BaCaTi2O6 (barium calcium titanium oxide) in P4/mmm, P4/mmm order with 67% unlike pairs | PBEsol | density: 5.140 g/cm³ | mean distance to the nearest neighbour: 2.111 Å
hcp Ru in P63/mmc, +2.25% biaxial strain in the (0001) plane | rev-vdW-DF2 | volume: 14.2 Å³ per atom; vs expt.: unstrained Ru (P63/mmc): volume = 13.57 Å³/atom (diffraction)
SnSeTe, sheet | PBEsol | density of states within about 0.2 eV of the Fermi level: 0.402 states/eV per atom
Mn2PdZn intermetallic in P4/mmm, +0.5% biaxial strain in the (001) plane | PET-OMat-S (machine-learned potential) | volume: 14.7 Å³ per atom
Zr3Ge3N8 in P-6 | r²SCAN | volume: 14.8 Å³ per atom
Na3Cu3NAs in Pmmm | PBE | volume: 27.0 Å³ per atom
TiSnS4 (titanium tin sulfide) in Pc, +1.2% biaxial strain in the (001) plane | PBE (remark: doubtful: the gap is so narrow that the bands may be crossed or inverted) | calculated smallest direct gap: 0.436 eV
C40 vanadium disilicide in P6_422 | PBEsol | formation energy: -0.58 eV per atom; vs expt.: formation enthalpy = -112 kJ/mol (give or take 0.021, by high-temperature calorimetry)